First-principles data

Calculations on RbAu3Se2 (P-3m1, #164) with AM05 yield a cell volume per atom of 30.4 Å³ per atom. When it is measured, the volume is 28.17 Å³/atom (diffraction).